Computed values

HSE run on TiSiO4 in Cmmm, no. 65 finished: calculated smallest direct gap = 2.648 eV
GGA-PBEsol run on ordered Ga0.5Al0.5N in P3m1, no. 156, +1% (0001) biaxial strain, out-of-plane dimension fixed finished: calculated smallest direct gap = 2.706 eV
WC run on ordered Mg0.25Cd0.75Se in Amm2, no. 38 finished: calculated smallest direct gap = 0.730 eV
LDA run on 8H-ZnS in P63mc, -3% biaxial strain in the (0001) plane, other dimensions held finished: calculated smallest direct gap = 2.637 eV [measured: unstrained ZnS (8H, P63mc): band gap = 3.83 eV]
HSE06@PBE run on ordered PbCd2Se1.5Te1.5 in P3m1, no. 156 finished: calculated smallest direct gap = 1.096 eV
HSE06@PBE run on LaLuTa2O8 in C2, -2.4% biaxial strain in the (100) plane finished: calculated smallest direct gap = 5.923 eV
HSE run on La2ScAlO6 in P4/mmm, no. 123, external pressure of 3 GPa finished: calculated smallest direct gap = 4.379 eV
GW (G0W0@PBE) run on tetragonal BaTiO3, uniaxial [110] strain of +2.4% finished: calculated smallest direct gap = 3.429 eV [measured: unstrained BaTiO3 (tetragonal, P4mm): smallest direct gap = 3.05 eV (single crystal, 298 K, from k^2 extrapolation, optical absorption edge)]
HSE06@PBE run on corundum-type In2O3, biaxially strained by +1% in the (10-10) plane finished: calculated smallest direct gap = 2.304 eV [measured: unstrained In2O3 (cubic, Ia-3): band gap = 2.8 eV (direct)]
GGA-PBEsol run on MoSe2, nanosheet, biaxial strain ε∥ = -2% finished: calculated smallest direct gap = 1.818 eV
LDA run on MgZnO2 in P3m1 finished: calculated smallest direct gap = 1.645 eV [measured: MgZnO2 (alloy, P63mc): band gap = 4.5 eV (film)]
r2SCAN+D3(BJ) run on LiInS2 in P3m1 finished: calculated smallest direct gap = 1.114 eV [measured: LiInS2 (Pna21): band gap = 3.56 eV (298 K)]